Crystal, Symmetry, Case, Theory, Remark, Result, expt.
rhombohedral BaTiO3, R3m, -0.8% biaxial strain in the (0001) plane, GLLB-SC, -, calculated bandgap 4.62 eV, BaTiO3 (P4mm): band gap 3.3 eV (n-type)
Fe1 Na1 O6 Sn2, "C2/c, no. 15", -, optB88-vdW, not the ground state, CBM effective mass 1.93 mₑ, -
Ge3Si3N8, Imm2, "+3% biaxial strain in the (001) plane, other dimensions held", LDA, -, lowest zone-centre optic mode frequency (negative when imaginary) 169.2 cm-1; average ε∞ 6.250; directionally averaged long-wavelength refractive index 2.500, -
ReSTe, R3m, -, SevenNet-l3i5 (machine-learned potential), doubtful: it includes the strain energy of another functional's geometry, E_f -0.02 eV/atom, -
Nb1 S2 Te2 W1, "P3m1, no. 156", -, r²SCAN, -, N(E) within ~0.2 eV of EF 0.608 states/eV per atom, -
ordered Mg0.25Zn0.75O, "P3m1, no. 156", "+1.6% biaxial strain in the (0001) plane, other dimensions held", WC, -, CBM effective mass 0.19 mₑ, -
gallium monosulfide (GaS), "R-3m, no. 166", -3% uniaxial strain along [1-100], PBE+D3(BJ), -, average volume per atom 21.4 A^3/atom, unstrained GaS (P63/mmc): volume 21.57 Å³/atom (diffraction)
tiemannite (mercury(II) selenide), -, +0.75% biaxial strain in the (001) plane, GGA-PBEsol, -, E_strain 0.312 meV/atom; avg. in-plane stress (+ = tension) 0.255 GPa, -
CrN, P-6m2, +1.2% biaxial strain in the (11-20) plane, TPSS, -, N(E) within ~0.2 eV of EF 0.730 states/eV per atom; average electron speed at the Fermi level 3.254 10⁵ m/s, -
Sr2PbTiO6, I4/m, -, GGA-PBEsol, -, calculated bandgap 1.72 eV, -
In2 Sn1 Te4, -, isolated sheet, GGA-PBEsol, -, average nearest-neighbor distance 2.954 Å; geometric thickness (center to center of the outermost atoms) 10.56 Å; a 4.267 Å; mean bond length between the In site and its 6 nearest neighbours 3.011 Å, -
HoAgS2, I41/amd, -, GGA-PBEsol, -, maximum local spin moment 3.682 μ_B, -
Mo1 Re1 Te4, "P-6m2, no. 187", -, GGA-PBE, doubtful: it includes the strain energy of another functional's geometry, E_f -0.04 eV/atom, -
Se4 Sn1 Zr1, -, "isolated sheet, +0.75% biaxial strain in its plane", GGA-PBE, -, electron work function 5.93 eV, -
Al2 O6 Sr1 Ti1, "P4/mmm, no. 123", on the lattice of SrAl2ZrO6, PBE+U, -, calculated bandgap 0.59 eV, -
Pb3 Sn1, "C2/m, no. 12", -, GGA-PBEsol, -, lowest zone-centre optic mode frequency (negative when imaginary) 22.58 cm-1, -
trigonal Te, P3121, -, GGA-PBE, -, arithmetic mean of the Voigt and Reuss shear moduli 14.66 GPa; Hill-averaged Young's modulus 35.58 GPa; elastic stiffness c11 28.79 GPa; elastic stiffness c12 6.94 GPa; elastic stiffness c13 19.63 GPa, "shear modulus 16 GPa (trigonal), Young's modulus 39 GPa, C11 32.57 GPa (single crystal), C12 8.45 GPa (single crystal), C13 24.5 GPa (single crystal)"
Ba1 C2 O6 Zn1, "R-3m, no. 166", -, HSE06@PBE, -, calculated smallest direct gap 5.187 eV, -
ordered Mo0.5W0.5S2, -, isolated sheet, LDA, -, CBM depth below vacuum 4.38 eV, -
In1 Sb1 Te3, "Immm, no. 71", at 6 GPa, LDA, -, average volume per atom 27.4 A^3/atom, -
L10 MnPd, -, -, GGA-PBE, -, a 2.848 Å; lattice constant c 3.648 Å; density ρ 9.055 g/cm³; average nearest-neighbor distance 2.717 Å, "a = 2.877, c = 3.585 Å (diffraction)"
CuZn3O4, C2/m, -, LDA, -, average volume per atom 9.4 A^3/atom, -
SrPbZr2O6, Pmm2, +1.6% biaxial strain in the (010) plane, LDA, doubtful, CBM effective mass 1.36 mₑ, -
Fe1 Ni1, "Pm-3m, no. 221", -, GGA-PBEsol, -, N(E) within ~0.2 eV of EF 1.590 states/eV per atom; average electron speed at the Fermi level 2.612 10⁵ m/s; spin polarisation of the electronic states near the Fermi level -78.43 %; maximum local spin moment 2.735 μ_B; ħω_p (directional average) 6.789 eV; directionally averaged resistivity–mean free path product 4.779 10⁻¹⁶ Ω m², "Fe1 Ni1 (alloy, Fm-3m): ordered moment 2.6 μB (for Fe, neutron diffuse scattering)"